First-principles data

When NiKF3 (Pm-3m) is measured, the ordered moment is 2.2 μB (cubic, for Ni, 4.2 K). According to PBEsol+U, cubic perovskite NiKF3 has a largest spin moment on one atom of 1.802 μB.
At the DFT-LDA level, SnGeSeTe (No. 25) (+1.5% biaxial strain in the (001) plane) shows a volume of 27 Å³/atom.
As measured, In0.5Ga0.5N (alloy, wurtzite, P63mc) has a band gap of 1.75 eV (film, 295 K, optical absorption). According to r2SCAN meta-GGA, ordered In0.5Ga0.5N (No. 26) has a theoretical band gap of 0.9 eV.
At the DFT (PBEsol) level, ZrLi2N2 (No. 164) (+3% uniaxial strain along [11-20]) shows a lowest optical phonon at the zone centre (negative if imaginary) of 176.6 cm⁻¹ and a mean electronic relative permittivity of 7.715.
According to r2SCAN meta-GGA, ZrGeO4 (No. 119) (+4.5% biaxial strain in the (110) plane, other dimensions held) has an energy relative to the unstrained cell of 59.04 meV/atom and a mean in-plane stress, positive in tension of 15.49 GPa.
According to r2SCAN meta-GGA, Sr2AlTaO6 (P4/mmm) has a volume of 12 Å³/atom.
At the r2SCAN meta-GGA level, GeSi2O6 (No. 21) (at 2 GPa) shows a theoretical band gap of 5.3 eV.
At the rev-vdW-DF2 level, h-BN (No. 194) (+2% uniaxial strain along [1-100]) shows a lowest optical phonon at the zone centre (negative if imaginary) of 34.34 cm⁻¹.
When unstrained Na2Se (Fm-3m) is measured, the volume is 26.31 Å³/atom (diffraction). At the DFT (PBEsol) level, antifluorite Na2Se (+2% uniaxial strain along [001]) shows a volume of 26 Å³/atom.
According to r2SCAN meta-GGA, SnIn2CuO6 (No. 187) (+1% biaxial strain in the (0001) plane, other dimensions held) has a mean distance to the nearest neighbour of 2.023 Å, a shortest distance from O to its first shell of neighbours of 1.929 Å and a longest distance from O to its first shell of neighbours of 2.063 Å.
According to r2SCAN meta-GGA, Ti2PbBaO6 (No. 25) (on the lattice of BaPbZr2O6) (remark: doubtful) has a hole mass (harmonic mean over directions) of 1.348 m_e.
According to DFT-LDA, Co2Zr (No. 227) (+0.5% biaxial strain in the (001) plane) has a density of states within about 0.2 eV of the Fermi level of 1.249 states/eV per atom.
According to rev-vdW-DF2, CdI2-type PtSe2 has a density of states within about 0.2 eV of the Fermi level of 0.225 states/eV per atom.
According to DFT (PBE), Y3CCl5 (No. 189) (remark: doubtful: it includes the strain energy of another functional's geometry) has a formation energy of -1.2 eV/atom.
According to DFT (PBE), EuTiO3 (Pm-3m) (remark: doubtful) has a density of states within about 0.2 eV of the Fermi level of 0.233 states/eV per atom and a spin polarisation near the Fermi level of 66.00 %.
In experiments on unstrained SnFe2Ti (Fm-3m), the volume is 13.96 Å³/atom (diffraction). According to LAK, Heusler SnFe2Ti (+0.5% biaxial strain in the (001) plane) has a volume of 14 Å³/atom.
According to GFN1-xTB (tight binding), AlB5N6 (P-62m) has a volume of 10 Å³/atom.
At the DFT (PBEsol) level, Sn2AuSb2 (No. 15) shows a volume of 25 Å³/atom.
According to r2SCAN meta-GGA, Zn4TeSSe2 (P3m1) (+2% biaxial strain in the (0001) plane, other dimensions held) (remark: doubtful) has an energy relative to the unstrained cell of 8.160 meV/atom.
At the GFN1-xTB (tight binding) level, Ge13C3 (No. 8) (remark: doubtful: it relaxed to a cell whose proportions differ from the given one's by over 8%) shows a bulk modulus of 70 GPa.
At the DFT (PBEsol) level, GaFe2Mn (No. 139) (+2.25% biaxial strain in the (001) plane, other dimensions held) shows a net magnetic moment of 0.0 μB/atom.
In experiments on Pt3Mn (Pm-3m), the saturation moment per atom is 1.03 μB (Cu3Au type, 77 K). According to WC, L12 Pt3Mn has a net magnetic moment of 1.0 μB/atom.
At the PET-MAD-S 1.6 (machine-learned potential) level, Ti3Ta3Al2C4 (P-3m1) (remark: without LO-TO splitting) shows a highest zone-center phonon frequency of 680 cm-1.
At the rev-vdW-DF2 level, SnSi3C2Ge2 (No. 6) (at 10 GPa) shows a volume of 15 Å³/atom.
According to r2SCAN meta-GGA, Hg2Cd5SeTe6 (No. 44) (+3% biaxial strain in the (001) plane, other dimensions held) has an energy relative to the unstrained cell of 15.88 meV/atom and a mean in-plane stress, positive in tension of 2.313 GPa.
According to PET-OMat-S (machine-learned potential), TiZrPb2O6 (No. 87) (+1.6% biaxial strain in the (001) plane) has a volume of 14 Å³/atom.
At the GFN1-xTB (tight binding) level, SnSiGe2 (P3m1) (-2% biaxial strain in the (0001) plane) shows an energy relative to the unstrained cell of 8.399 meV/atom and a mean in-plane stress, positive in tension of -2.626 GPa.
According to PET-OMat-S (machine-learned potential), AlGa2N3 (No. 146) (+2.4% biaxial strain in the (0001) plane) has a volume of 12 Å³/atom.
According to DFT (PBEsol), BiNaF2Br2 (No. 99) (remark: without LO-TO splitting) has a highest zone-center phonon frequency of 290 cm-1.
As measured, Si3N4 (P63/m) at ambient pressure has a volume of 10.39 Å³/atom (200 K, diffraction). At the DFT (PBE) level, gamma-Si3N4 (No. 227) (at 16 GPa) shows a volume of 8 Å³/atom.
At the PET-MAD-S 1.6 (machine-learned potential) level, W2CsN6 (No. 227) shows a lowest optical phonon at the zone centre (negative if imaginary) of -313.3 cm⁻¹.
At the MS2 level, Ga3AlP4 (Cm) (+1.5% biaxial strain in the (001) plane) shows a mean electron effective mass of 0.27 m_e.